Benchmark for elpasolite Cs2NaGdCl6

Density
- calculated, r2SCAN: 3.47 g/cm³
- calculated, r²SCAN+rVV10: 3.58 g/cm³
- calculated, PBE: 3.32 g/cm³
- experiment: 3.52 g/cm³

Formation energy
- calculated, r2SCAN: -2.455 eV/atom
- calculated, PBE+U: -2.529 eV/atom
- calculated, r²SCAN+rVV10: -2.518 eV/atom
- calculated, PBE: -2.184 eV/atom
- experiment: -2380 kJ/mol, or -2.467 eV/atom (formation enthalpy, ideal cryolite (elpasolite), cubic, single crystal, 298 K, solution calorimetry with thermochemical cycle)

Lattice constant a
- calculated, PBE+U: 10.97 Å
- experiment: 10.792 Å (elpasolite (cubic K2NaAlF6 type), powder X-ray diffraction)
- experiment: 10.792 Å (X-ray powder diffraction)